Simulation summary

We ran HSE06+BSE on C3H5NS2 in P-1 and found that its electron–hole binding energy of the lowest direct excitonic state is 1.860 eV and its optical gap (lowest bright exciton) is 3.125 eV. We ran HSE06+BSE on monoclinic SrZrSbPO8 in Cm, #8 and found that its electron–hole binding energy of the lowest direct excitonic state is 1.477 eV, its optical gap (lowest bright exciton) is 3.416 eV and its index of refraction at 589 nm (excitons included) is 1.866. We ran HSE06+D3(BJ) on monoclinic C3HClTe3 in P21/c, #14 (under 2 GPa) and found that its calculated direct gap Eg,dir is 1.476 eV and its harmonic average of the effective mass of holes over crystal directions is 1.212 m0. When monoclinic Sc4AsS4 in C2/m, #12 is calculated with PET-OMAD-S (machine-learned potential), the formation energy is -1.90 eV/atom. When monoclinic Hf2ZrO in Cc, #9 is calculated with MS-B86bl, the calculated band gap is 0.00 eV. We ran DFT-LDA on monoclinic C2H6Cd in P21/c, #14 (under 2 GPa) and found that its electron effective mass m* is 0.72 m0. When Ir4AgCu in Amm2 is calculated with GGA-PBEsol (remark: without LO-TO splitting), the highest optical phonon frequency at Γ is 218 cm^-1. When Ba3NiO4 in R-3c (+1% uniaxial strain along [0001]) is calculated with GGA-PBEsol, the mean atomic volume is 17.9 A^3/atom. When tetragonal Ga5PAs2Sb2 in I-4m2, #119 is calculated with r2SCAN meta-GGA, the bulk elastic modulus is 65 GPa. We ran PBEsol+DMFT on Nb6Co7 mu phase (under 20 GPa) and found that its largest lasting magnetic moment of any d shell in the paramagnetic regime is 0.382 μ_B, its largest instantaneous d-shell magnetic moment is 1.742 μ_B and its quasiparticle mass enhancement is 1.311. When rhombohedral PbBi2S4 in R-3m, #166 ((0001)-plane biaxial strain: -1%) is calculated with evGW@r2SCAN, the calculated direct gap Eg,dir is 1.323 eV. When InGa5P2Sb4 in P3m1 (-0.75% biaxial strain in the (0001) plane) is calculated with GGA-PBEsol, the mean atomic volume is 26.2 A^3/atom. When monoclinic C4H6N2Te3 in P21/c, #14 is calculated with HSE06+D3 (remark: doubtful), the electron effective mass m* is 2.52 m0. When cubic PuAl2 in Fd-3m, #227 is calculated with DFT-LDA (remark: not the ground state), the degree of spin polarisation around EF is 74.68 % and the maximum spin magnetic moment on a single atom is 4.949 μ_B. When trigonal CrCdO6I in P-31c, #163 is calculated with HSE06 hybrid DFT, the magnetization M is 0.33 μB per atom. We ran GGA-PBEsol on orthorhombic MnCo2Zn3 in Cmmm, #65 and found that its magnetization M is 0.88 μB per atom. We ran r2SCAN meta-GGA on VGe2 in I4/mmm and found that its bulk elastic modulus is 146 GPa. We ran PBEsol+SOC on YMn2C2 in I4/mmm (no spin) and found that its calculated band gap is 0.00 eV. When Cu4Zn2SiGeS8 in C2 (+2% uniaxial strain along [010]) is calculated with PBEsol+D3(BJ), the calculated band gap is 0.91 eV. When tetragonal AgInAl5 in P4/mmm, #123 (keeping the AgInGa5 lattice) is calculated with HSE06 hybrid DFT, the calculated band gap is 0.00 eV. We ran mBJ on orthorhombic CSe in Pnma, #62 (under 0.5 GPa) and found that its strong optical absorption onset E_onset at 10 μm⁻¹ is 3.636 eV, its power reflection coefficient at 589 nm is 11.63 %, its real part of the complex refractive index at 589 nm is 2.035, its optical constant k at λ = 589 nm is 0.000, its real part of the complex refractive index at 193 nm is 0.859 and its optical constant k at λ = 193 nm is 0.621. When K6AsBi in P-6m2 (+1% biaxial strain in the (10-10) plane, other dimensions held) is calculated with HSE06 hybrid DFT, the mean nearest-neighbor separation is 3.475 Å, the shortest Bi–X distance (X in the first shell) is 3.481 Å and the longest Bi bond length in the first coordination shell is 3.996 Å. When monoclinic zinc tungstate in P2/c, #13 ((010)-plane biaxial strain: +1%) is calculated with HSE06 hybrid DFT, the calculated band gap is 4.49 eV. When monoclinic WGaP in C2, #5 is calculated with r2SCAN meta-GGA, the shortest P–X distance (X in the first shell) is 2.433 Å and the longest P bond length in the first coordination shell is 3.161 Å. We ran HSE06+BSE on tetragonal NaAlSe2 in I-42d, #122 (under uniaxial strain of +1.6% in the [110] direction) and found that its index of refraction at 589 nm (excitons included) is 2.451. We ran HSE06 hybrid DFT on monoclinic BaSr2Mg3O6 in C2, #5 ([100]–[010] shear strain: +1.5%) and found that its electron effective mass m* is 0.41 m0. We ran r2SCAN meta-GGA on orthorhombic Zr10Cu4InGa in Cmmm, #65 (under 10 GPa) and found that its a is 5.965 Å, its lattice parameter b is 16.03 Å, its cell parameter along the c axis is 5.964 Å, its density is 7.869 g/cm3, its mean nearest-neighbor separation is 2.819 Å and its shortest Ga–X distance (X in the first shell) is 2.982 Å. When Nb2Cr3Fe in R-3m is calculated with MACE-MPA-0 (machine-learned potential), the bulk elastic modulus is 181 GPa. When Np3Tl in Pm-3m is calculated with r2SCAN meta-GGA, the mean atomic volume is 26.7 A^3/atom. Experimentally, it has a volume of 26.16 Å³/atom (diffraction). When trigonal Li2TiCl6 in P-31m, #162 is calculated with CAM-B3LYP, the calculated band gap is 6.66 eV. When monoclinic Mg2ZrGeN4 in P2/m, #10 is calculated with PET-OMat-S (machine-learned potential), the modulus of rigidity (Hill average) is 117.6 GPa, the VRH-averaged elastic modulus E is 288.6 GPa, the Poisson's ratio from the Hill-averaged bulk and shear moduli is 0.227, the longitudinal acoustic velocity (polycrystalline average) is 8.045 km s⁻¹, the transverse sound velocity vt of the polycrystalline aggregate is 4.782 km s⁻¹ and the Debye temperature from elastic constants is 712.4 K. When monoclinic Ga2Al3AsSb4 in Cm, #8 is calculated with PET-OMat-S+D3(BJ) (machine-learned potential), the formation energy is -0.11 eV/atom.